Calculated properties

compound	space group	system	theory	remark	result	experiment
TiMnGa₂	Pmmm, no. 47	-	DFT (PBEsol)	-	net magnetic moment μ 0.6 μB per atom	-
fluorite-type CoSi2	Fm-3m	-	DFT (PBEsol)	-	cell volume per atom 12 Å³ per atom	volume 12.87 Å³/atom (diffraction)
InGa₂As₃	Imm2, no. 44	(010) slab, 6.2 Å film	DFT (r2SCAN)	doubtful: it includes the strain energy of another functional's geometry	specific surface energy 0.7 J/m^2	-
α-MgH2	P42/mnm	(100) surface, 6.7 Å film	hybrid DFT (HSE06)	-	theoretical smallest direct gap 4.566 eV	-